Formula, Space group, System, Functional, Remark, Calculated lowest direct bandgap [eV], experiment
3R-WS2, R3m, -, HSEsol, -, 2.481, "smallest direct gap 2.06 eV (3R, 77 K, A exciton transition energy, exciton binding not added)"
NaLiBi2O6, R3, -, HSE06@PBE, -, 1.645, -
Li2 Na2 O1 Te1, #160, -, HSE06@PBE, -, 1.733, -
Cd1 Mg2 O4 Zn1, #6, -, HSE06@PBE, -, 2.737, -
MgGeN2, P3m1, +1.5% uniaxial strain along [0001], DFT (PBEsol), -, 0.174, "MgGeN2 (Pna21): band gap 4.28 eV (film, optical transmittance)"
galena (lead monosulfide), -, -, GW (G0W0 from PBE), -, 0.599, "smallest direct gap 0.41 eV (rocksalt, 300 K, direct)"
Sr2TiN2Br2, I4/mmm, at 10 GPa, DFT (PBEsol), -, 0.394, -
B3 Ga2 P5, #44, +2.4% axial strain in the [001] direction, DFT (r2SCAN), -, 1.052, -
GeI2, P42/mnm, on the lattice of SnI2, DFT (PBE), -, 1.529, unstrained GeI2 (P-3m1): band gap 2.59 eV (optical measurement)
Cd1 Te2 Zn1, #156, "uniaxially strained by +1.6% along [1-100], zero transverse strain", GLLB-SC, -, 1.343, -
CsCaBr₃ (cesium calcium tribromide), #194, -, HSE06@PBE, -, 5.640, -
Be2 S1 Se1, #115, -, HSE06@PBE, -, 3.648, -
Al2 F9 Ga1, #123, -, DFT (PBEsol), doubtful, 6.343, -
Al2 Ga1 N4 Sc1, #156, -, DFT (PBEsol), -, 2.948, -
Cd2Be2S3Se, Pmm2, -, B3LYP, -, 3.007, -
C4 Pb1 Si3, #156, "uniaxially strained by +1.5% along [11-20], zero transverse strain", GFN1-xTB (tight binding), -, 2.403, -
cubic strontium difluoride, -, (110) in-plane biaxial strain of +2.4%, GW (G0W0 from PBE), -, 10.15, -
AgAlMo2O8, P2, -4.5% biaxial strain in the (001) plane, DFT (PBE), -, 0.818, -
RbAlO₂ (rubidium aluminate), #227, (001) in-plane biaxial strain of +2.4%, GW (G0W0 from PBE), -, 5.554, -
CuGaS₂ (copper thiogallate), #160, -, DFT (PBE), -, 0.260, "CuGaS2 (chalcopyrite, I-42d): band gap 2.43 eV"
S3 Se1 Zr2, #156, -, PBE+D3(BJ), -, 1.008, -
TaNbO5, Pm, -, GW (G0W0 from PBE), -, 3.619, -
Al3 B1 N4, #156, -, PBE0, -, 6.748, -
cubic SrHfO3, Pm-3m, -, r2SCAN0, -, 6.878, "SrHfO3 (Pnma): band gap 6.1 eV (film, spectroscopic ellipsometry)"